SrFeOsO6 (space group P312) by PBEsol+U -> largest local magnetic moment (spin contribution) 3.560 Bohr magnetons
indium sesquiselenide (space group Cm) by HSE06+D3(BJ) -> atomic volume 24.7 Å³ per atom; vs experimental value: In2Se3 (R-3m): volume 27.85 Å³/atom (diffraction)
PbRhCl6 (space group R-3m), cell parameters taken from BaRhCl6 by r²SCAN -> magnetic moment 0.12 μ_B/atom
B19 TiPd (space group Pmma), sheared by +3.38% between the [001] and [100] axes by GGA-PBEsol (remark: without LO-TO splitting) -> highest Γ-point phonon frequency 250 1/cm
Na2AcScSe4 (space group P2/m) by GGA-PBEsol -> directionally averaged hole effective mass (harmonic mean) 0.444 m_0, Voigt–Reuss–Hill shear modulus 22.96 GPa, modulus of elasticity (Hill average) 57.49 GPa, ν_VRH 0.252, polycrystalline longitudinal elastic wave velocity v_l 3.714 km/s
SrGe4O9 (space group C2) by r²SCAN -> static dielectric constant 10.6
Mg4Te3O (space group P-43m) by GGA-PBEsol -> formation energy from the elements -1.12 eV per atom
Al3PSb2 (space group I-4m2), +0.5% (110) biaxial strain by r²SCAN -> (110) out-of-plane strain -0.473 %